B2 C6 Ca1 in P6/mmm, No. 191 was studied in rev-vdW-DF2, where its net magnetic moment μ equals 0.0 μ_B/atom. Fe1 Li4 Ni3 O16 P4 in Pm, No. 6 was studied in HSE06 (remark: without scattering by spins), where its κph(300 K) along a from HSE06 Boltzmann transport calculations equals 3.68 W m⁻¹ K⁻¹, its κL along b at 300 K (BTE, HSE06) equals 4.13 W m⁻¹ K⁻¹, its lattice part of the thermal conductivity parallel to c at 300 K (Boltzmann transport theory, HSE06 hybrid DFT) equals 3.14 W m⁻¹ K⁻¹, its orientation-averaged phonon thermal conductivity at 300 K excluding phonon-isotope scattering (BTE with the HSE06 hybrid functional) equals 3.67 W m⁻¹ K⁻¹ and its lattice contribution to the thermal conductivity at 300 K, maximum over all directions (Boltzmann transport, HSE06) equals 4.13 W m⁻¹ K⁻¹. Within r2SCAN+U, of the electrons alone, at long wavelengths, Ba1 Mo3 O10 in P2₁/c, No. 14 is found to have a birefringence of 0.256 and an index of refraction of 2.085. B2 Rh5 in C2/c, No. 15 was studied in r2SCAN, where its formation enthalpy equals -0.2 eV atom⁻¹. B2 Pt5 in C2/c, No. 15 was studied in PBEsol, where its net magnetic moment μ equals 0.0 μ_B/atom. Ra3Sr3Sb2N2 in P63/mmc was studied in AMSET (on HSE06's bands), where its photodiode electron mobility μn equals 26.9 cm² V⁻¹ s⁻¹ and its photodiode hole mobility μh equals 45.0 cm² V⁻¹ s⁻¹. Within phonons alone in r2SCAN, at 300 K, N2 Ti4 Zn1 in Cmcm, No. 63 is found to have a mean free path of conduction electrons at 300 K with the r2SCAN meta-GGA of 7.1 nm. Within r2SCAN, Ga3 In1 N4 in Cm, No. 8 is found to have an average volume per atom of 12 A^3/atom. Ho1 Mn2 in P6₃/mmc, No. 194 was studied in r2SCAN, where its average volume per atom equals 20 A^3/atom. In experiments on Ho1 Mn2 (Fd-3m), the volume is 17.29 Å³/atom (diffraction). Br1 Cl5 Ir2 in Cm, No. 8 was studied in r2SCAN, where its bulk elastic modulus equals 20 GPa. 312 MAX phase Ti₃SnC₂ was studied in r2SCAN, where its volumetric mass density equals 5.97 g/cm3, its energy above the convex hull of competing phases equals -16 meV atom⁻¹, its cohesive energy equals 6.32 eV atom⁻¹ and its density of states at the Fermi level equals 0.33 per eV per atom. In the lab, it shows a density of 5.95 g/cm³ (theoretical density from lattice parameters). Er1 Ge1 H1 in Cmcm, No. 63 was studied in Boltzmann equation in r2SCAN+rVV10, where its coherence fraction κC/(κP + κC) at 300 K from r2SCAN BTE calculations equals 0.64 % and its mean fractional phonon linewidth at T = 300 K from r²SCAN Boltzmann transport calculations equals 1.15 %. Within r2SCAN, the (10-14) surface of BaSn(BO3)2 in R-3 is found to have an ionization potential of 6.0 eV. Within Boltzmann equation in r2SCAN, with Ag's mass set to 24.3, wurtz-kesterite Ag₂ZnSiS₄ (temperature: 300, mass of: Ag, mass: 24.3) is found to have a relative coherence contribution to the lattice thermal conductivity at 300 K (BTE, r2SCAN, one element's mass changed) of 17.23 %, a 4-phonon to total scattering rate ratio τ_4ph⁻¹/τ_tot⁻¹ for heat-carrying modes with one element's mass rescaled (phonon BTE, r2SCAN, 300 K) of 22.7 %, a phonon MFP at 50% κL accumulation at 300 K from the r2SCAN BTE with the atomic mass of one element modified of 32.6 nm, a BTE-calculated LTC along the a axis at 300 K using r2SCAN with one element assigned a different mass of 1.58 W m⁻¹ K⁻¹, a b-axis lattice thermal conductivity at 300 K (BTE, r2SCAN) with the atomic mass of one element changed of 1.37 W m⁻¹ K⁻¹ and a phonon thermal conductivity in the c direction at 300 K from the BTE with r2SCAN force constants and one element assigned a different mass of 1.47 W m⁻¹ K⁻¹. Ag1 Cr2 Te4 in Fd3̄m, No. 227 was studied in r2SCAN, where its formation enthalpy equals -0.4 eV atom⁻¹. Within r2SCAN, Bi2 Mn1 Se4 in C2/m, No. 12 is found to have a bulk elastic modulus of 30 GPa. Cu2 Mg1 Se4 Si1 in I4̄2m, No. 121 was studied in HSE06, where its formation enthalpy equals -0.7 eV atom⁻¹. Within r2SCAN+rVV10, Co1 N4 Ti6 in Cmcm, No. 63 (remark: the magnetic order is undecided) is found to have a maximum magnetic moment on an individual atom of 0.69 μB, a magnetization of 0.06 T, an abs(P(EF)) of 5 % and a min(E_non-FM) − EFM of 1 meV per magnetic atom. Within r2SCAN+rVV10, the Ag3 Ge1 Te4 (2 1 1) surface in Pm3̄m, No. 221 is found to have a surface energy of 0.5 J/m². Ca3 Se4 Y1 in Cmmm, No. 65 was studied in r2SCAN+rVV10, where its photon-energy span of the optically clear window above the lowest-lying plasmon mode equals 2.16 eV, its width of the hyperbolic energy window equals 0.00 eV, its CIELAB chroma C*ab equals 13, its CIELAB lightness equals 37, its CIELAB a* equals -2 and its CIELAB b* equals -12. Cr1 Cu1 O6 Te1 in Pnn2, No. 34 was studied in r2SCAN+U, where its bulk elastic modulus equals 196 GPa. Within r2SCAN+rVV10, from the Fermi surface, Rh4GaGe3 in R3 is found to have a mean intraband plasma frequency of 2.99 eV. Within r2SCAN, Ag5 Sc1 in C2/m, No. 12 is found to have a formation enthalpy of -0.1 eV atom⁻¹. As1 Mg2 N3 in Cmc2₁, No. 36 was studied in derived from AMSET without the carriers' screening of phonons (r2SCAN's bands fitted to HSE06's, with spin-orbit coupling), and from the phonons' Boltzmann equation (r2SCAN+rVV10), where its peak p-type ZT at 900 K with the lattice thermal conductivity scaled from 300 K equals 0.046.